[DFT-PBEsol] PbSrTi2O6 (Fm-3m), constrained to the BaSrTi2O6 lattice: theoretical band gap = 1.9 eV [experiment: Pb0.5Sr0.5TiO3 (alloy): optical gap = 3.55 eV (film)]
[r2SCAN+rVV10] Ta5V5N12 (P321): theoretical band gap = 0.0 eV
[revPBE] ordered Ge0.5Sn0.5O2 (Cmmm): theoretical band gap = 0.6 eV
[DFT-PBE] Zr2VIr3Si3 (Amm2): theoretical band gap = 0.0 eV
[PBE0@PBE] corundum-type In2O3 (R-3c), +3% biaxial strain in the (0001) plane: theoretical band gap = 3.0 eV [experiment: unstrained In2O3 (corundum (α), R-3c): optical gap = 3.7 eV]
[PBE+D3(BJ)] Li12Au4SO11 (Amm2), under uniaxial strain of +1.5% in the [010] direction: theoretical band gap = 1.3 eV
[HSE06@PBE] MgSnO2 (Imma), under uniaxial strain of -1.2% in the [010] direction: theoretical band gap = 2.3 eV
[DFT (LDA)] ZrSi3Ge4 (P3m1): theoretical band gap = 0.0 eV
[DFT-PBE] Hf3ZrO8 (P-4m2): theoretical band gap = 4.3 eV
[HSE06@PBE] zinc blende Si0.5Ge0.5, at a pressure of 1 GPa: theoretical band gap = 1.0 eV [experiment: Si0.5Ge0.5 (alloy, amorphous): optical gap = 1.45 eV (film, hydrogenated a-Si,Ge:H, about 50 at.% Ge, glow discharge, Tauc plot)]
[DFT-PBE] MgZrRuSn (F-43m): theoretical band gap = 0.0 eV
[DFT-PBE] HfSiC2 (P3m1), constrained to the TiSiC2 lattice: theoretical band gap = 0.6 eV
[revTPSS] rock salt germanium monoselenide: theoretical band gap = 0.0 eV [experiment: GeSe (orthorhombic, Pnma): band gap = 1.1 eV (indirect)]
[rev-vdW-DF2] MgSn2O3 (P4mm): theoretical band gap = 1.3 eV
[vdW-DF] ordered W0.5Mo0.5Se2 (P-6m2), biaxial ε_∥ = -1.6%, (0001) plane: theoretical band gap = 0.9 eV [experiment: W0.5Mo0.5Se2 (monolayer, P63/mmc): optical gap = 1.57 eV (monolayer, 300 K, photoluminescence)]
[GW (G0W0@PBE)] sulphur (P3221): theoretical band gap = 3.3 eV [experiment: S (orthorhombic, Fddd): band gap = 2.6 eV]
[DFT (LDA)] VTa2N3 (P-6m2): theoretical band gap = 0.0 eV
[GW (G0W0@LDA)] KNbO3 (Amm2), -2% uniaxial strain along [100]: theoretical band gap = 4.0 eV
[HSE06@PBE] Li2NbSbO6 (R3): theoretical band gap = 4.8 eV
[DFT-PBE] NbMo3N4 (C2/m), biaxial ε_∥ = +0.5%, (010) plane: theoretical band gap = 0.0 eV
[PBEsol+SOC] Li3In2Bi2 (C2/m): theoretical band gap = 0.0 eV
[HSE06@PBE] 3C-silicon carbide, ε_biax = +1% in the (001) plane, all other strains zero: theoretical band gap = 2.2 eV [experiment: unstrained SiC (3C, F-43m): band gap = 2.36 eV (300 K)]
[DFT-PBE] La2WS6 (R-3): theoretical band gap = 0.0 eV
[PBE+D3(BJ)] NbSSe (P-6m2), ordered, space group P-6m2, 30% unlike pairs: theoretical band gap = 0.0 eV
[DFT-PBEsol] CsBiF4 (R-3m): theoretical band gap = 4.6 eV
[DFT-HSE06] antifluorite magnesium germanide (Fm-3m): theoretical band gap = 0.5 eV [experiment: band gap = 0.55 eV (polycrystal, thermal gap, extrapolated to 0 K)]
[DFT-PBE] FeIrPt2 (Fm-3m), constrained to the FeIrNi2 lattice: theoretical band gap = 0.0 eV
[DFT (LDA)] YScGaN3 (I4mm): theoretical band gap = 0.6 eV
[GW (G0W0@PBE)] rock-salt ZnO (Fm-3m), +1.5% biaxial strain in the (001) plane: theoretical band gap = 1.8 eV [experiment: unstrained ZnO (P63mc): band gap = 3.2 eV (300 K)]
[DFT-r2SCAN] Lu2Si2O7 (Fd-3m), +1% uniaxial strain along [110]: theoretical band gap = 5.7 eV [experiment: unstrained Lu2Si2O7 (C2/m): optical gap = 7.15 eV (10 K, exciton peak in synchrotron VUV luminescence excitation)]
[B3LYP] zirconium orthosilicate (F-43m): theoretical band gap = 6.6 eV [experiment: ZrSiO4 (body-centred tetragonal, I41/amd): band gap = 6.5 eV (approximate experimental value)]
[DFT-PBE] TiPtCuAl3 (Amm2): theoretical band gap = 0.0 eV